CoNiAl in I4mm, No. 107 by SevenNet-l3i5 (machine-learned potential) (remark: doubtful: it relaxed to a cell whose proportions differ from the given one's by over 8%) => volume 12 Å^3/atom
Zn₅STe₄ in R3m, No. 160 by Stillinger-Weber (force field) => volume 27 Å^3/atom
B2 HfOs by PET-OMat-S (machine-learned potential) => volume 17 Å^3/atom [experiment: volume = 16.99 Å³/atom (diffraction)]
GaAlSb2 in P3m1, at 20 GPa by PBE+D3 => volume 23 Å^3/atom
TaV₂MoCN₃ in P3m1, No. 156, under biaxial strain of -2.4% in the (0001) plane by r2SCAN => volume 9 Å^3/atom
Ge₂Ga₂Te₅ in P3̄m1, No. 164 by rev-vdW-DF2 => volume 27 Å^3/atom
RuNiCu₂ in Cm, No. 8, under biaxial strain of -1% in the (100) plane by PBE => volume 12 Å^3/atom
TiNb₄Ru₅ in P4/mmm, No. 123 by r2SCAN => volume 16 Å^3/atom
TiW in Cmmm by PET-MAD-S 1.6 (machine-learned potential) => volume 16 Å^3/atom
Ga₅P₄As in R3m, No. 160 by SevenNet-l3i5+D3(BJ) (machine-learned potential) => volume 21 Å^3/atom
NbW₃Se₈ in Pmm2, No. 25 by PBE+D3(BJ) => volume 20 Å^3/atom
Ru₂PtCuAl in I4mm, No. 107 by PBEsol => volume 13 Å^3/atom